Computed values

monoclinic Tl2Cu2SnSe4 (C2/m, #12) | r2SCAN | formation energy: -0.40 eV per atom
L10 TiRh, uniaxially strained by -3% along [001] | TM (remark: doubtful: the average over energy may be far from the value at the Fermi level itself, and can even change the other way) | density of states within about 0.2 eV of the Fermi level: 1.296 states/eV per atom
rhombohedral HgTlN3O6 (R3, #146) | PBEsol | mean electron effective mass: 0.45 electron masses
NbRh (P2/m) | BLYP | density of states within about 0.2 eV of the Fermi level: 0.999 states/eV per atom
hexagonal NbFeAs (P-62m, #189) | v2-sregTM (remark: not the ground state) | density of states within about 0.2 eV of the Fermi level: 0.767 states/eV per atom | spin polarisation near the Fermi level: -2.59 % | largest spin moment on one atom: 1.424 μB
ε-iron monosilicide, -4.5% biaxial strain parallel to (110) | r2SCAN | energy relative to the unstrained cell: 81.92 meV/atom | mean in-plane stress, positive in tension: -29.30 GPa
tetragonal HfZr4Zn (P4/mmm, #123) | PBEsol | lattice constant a: 3.134 Å | lattice constant c: 12.67 Å | density: 8.123 g/cm³ | mean distance to the nearest neighbour: 3.007 Å
tetragonal Ta2Cu3 (I4/mmm, #139) | PBEsol | volume: 13.9 Å³ per atom
cubic iron chromium sulfide (FeCr2S4) (Fd-3m, #227), uniaxially strained by +1% along [001] | PBEsol | density of states within about 0.4 eV of the Fermi level: 0.518 states/eV per atom | spin polarisation near the Fermi level: 78.96 % | largest spin moment on one atom: 2.821 μB | energy relative to the unstrained cell: 0.495 meV/atom | uniaxial stress, positive in tension: 1.025 GPa [expt.: unstrained FeCr2S4 (Fd-3m): ordered moment = 3.69 μB (for Fe, 4 K, neutron powder diffraction)]
C12H10Cl2HgN2O4 (P-1), at 2 GPa | HSE06+D3 | mean electron effective mass: 3.33 electron masses
Mg4In3Sn (P4/mmm) | r2SCAN | density: 5.106 g/cm³ | mean distance to the nearest neighbour: 3.148 Å | lattice constant a: 3.246 Å | lattice constant c: 17.30 Å | mean distance from the Sn site to its 12 nearest neighbours: 3.194 Å
rhombohedral TlAu2BiCl6 (R-3, #148) | r2SCAN | formation energy: -0.69 eV per atom